Simulation summary

DFT (PBEsol) run on NaScO2 (No. 166), at 12 GPa finished: mean density of states in a window of roughly ±0.2 eV centred on EF = 0.806 states/eV per atom, mean magnitude of the group velocity on the Fermi surface = 1.878 10⁵ m/s
MS0 run on Ge2Sn4SiC (Amm2) finished: atomic volume = 25.0 Å³/atom
HSE06 hybrid DFT run on ZrGeTe (No. 129) finished: calculated band-gap energy = 0.00 eV; vs lab value: band gap = 0 eV (tetragonal ZrSiS-type (PbFCl-type), metallic, no gap)
HSE06 hybrid DFT run on CaLaIr (P3m1) finished: elastic stiffness coefficient c13 = 16.68 GPa, elastic stiffness coefficient c33 = 30.86 GPa, elastic stiffness coefficient c44 = 6.74 GPa, Poisson's ratio (Hill) = 0.325, longitudinal sound speed in the polycrystalline material = 2.622 km s⁻¹, transverse acoustic velocity vT in polycrystalline form = 1.336 km s⁻¹
HSE06 hybrid DFT run on SrPbCdO2ICl (Cm), on the lattice of CaPbCdO2ICl finished: calculated lowest direct bandgap = 3.987 eV
r²SCAN+rVV10 run on NiC2N2SeS (No. 8), +3% uniaxial strain along [010], other dimensions held (remark: without LO-TO splitting) finished: ω_max(Γ) = 2193 cm⁻¹
SCAN+rVV10 run on TaNbSiC3 (No. 156) finished: atomic volume = 12.7 Å³/atom
SevenNet-0+D3(BJ) (machine-learned potential) run on Cd4MgS3Te2 (No. 160) finished: ΔEf = -0.67 eV atom⁻¹
r²SCAN0 run on gamma′-GaSe (No. 166), at 2 GPa finished: calculated band-gap energy = 2.51 eV; vs lab value: GaSe (layered) at ambient pressure: band gap = 2.05 eV (300 K, direct)
r2SCAN meta-GGA run on ZrTiPt (No. 129) (remark: without LO-TO splitting) finished: ω_max(Γ) = 302 cm⁻¹
rVV10 run on Pt3Te4Se2 (No. 146) finished: K0 = 55 GPa
DFT (PBEsol) run on Pb2Mn2S3Te (No. 6) (remark: not the ground state) finished: θD from elastic constants = 137.9 K
r2SCAN meta-GGA run on LiAlO2 (I41/amd) finished: atomic volume = 7.7 Å³/atom; vs lab value: LiAlO2 (P41212): volume = 10.52 Å³/atom (diffraction)
r2SCAN meta-GGA run on BaSrPd2Ga2 (No. 164) (remark: doubtful) finished: c-axis Drude plasma frequency = 2.699 eV
HSE06 hybrid DFT run on AlB2N3 (Cm) finished: calculated lowest direct bandgap = 4.622 eV
HSE06 hybrid DFT run on WFe2ScN (No. 123) finished: net magnetic moment μ = 0.07 μ_B/atom
DFT (PBEsol) run on NiAs-type TiAs (P63/mmc), at 6 GPa finished: in-plane ρλ product = 16.39 10⁻¹⁶ Ω m², ρλ product along [001] = 8.806 10⁻¹⁶ Ω m²
HSE06 hybrid DFT run on RbNa2H3 (Immm), -0.75% uniaxial strain along [001] finished: atomic volume = 18.4 Å³/atom
r2SCAN meta-GGA run on LaRhNiZn (No. 160) finished: mean density of states in a window of roughly ±0.2 eV centred on EF = 0.601 states/eV per atom, mean magnitude of the group velocity on the Fermi surface = 4.494 10⁵ m/s, intraband plasma frequency ωp (isotropic average) = 4.489 eV, intraband plasma energy for polarisation parallel to the basal plane = 5.009 eV, c-axis Drude plasma frequency = 3.208 eV, orientation-averaged ρλ product = 12.52 10⁻¹⁶ Ω m²
DFT (PBEsol) run on Sr2Mn4PbGe3 (Amm2) finished: longitudinal sound speed in the polycrystalline material = 4.272 km s⁻¹, transverse acoustic velocity vT in polycrystalline form = 2.454 km s⁻¹, θD from elastic constants = 302.8 K
r²SCAN+rVV10 run on FeGa (P6/mmm) finished: atomic volume = 14.7 Å³/atom; vs lab value: FeGa (R-3m): volume = 13.33 Å³/atom (diffraction)
DFT (PBEsol) run on CaWO4 (No. 13) finished: atomic volume = 12.8 Å³/atom; vs lab value: CaWO4 (I41/a): volume = 13.03 Å³/atom (diffraction)
r2SCAN meta-GGA run on W2Au3Zn (No. 123) finished: ρλ product along [001] = 21.83 10⁻¹⁶ Ω m²
HSE12s run on PdCu4 (No. 87), +0.75% uniaxial strain along [001] finished: mean density of states in a window of roughly ±0.2 eV centred on EF = 0.235 states/eV per atom, E_strained − E_unstrained = 0.153 meV/atom, axial stress under uniaxial loading (tensile positive) = 0.438 GPa
DFT (PBEsol) run on SrPtAs (No. 109) finished: atomic volume = 22.7 Å³/atom
DFT-LDA run on Mg4SSeTe2 (R3m) finished: ΔEf = -1.07 eV atom⁻¹
rev-vdW-DF2 run on Ag3TiF7 (R3m), +1% uniaxial strain along [11-20] finished: calculated lowest direct bandgap = 1.540 eV
DFT-LDA run on ZrW2Mo2C5 (No. 156), on the lattice of TaW2Mo2C5 finished: calculated band-gap energy = 0.00 eV
HSE06 hybrid DFT run on C5Ge2Si3 (No. 160) finished: calculated band-gap energy = 0.00 eV
HSE06 hybrid DFT run on Zn5S4Te (No. 156), -2% uniaxial strain along [1-100] finished: atomic volume = 21.5 Å³/atom
r2SCAN meta-GGA run on Sc2AgAl (No. 63) finished: ΔEf = -0.40 eV atom⁻¹
r²SCAN+SOC run on RbLaSnBr6 (P312) finished: ΔEf = -1.85 eV atom⁻¹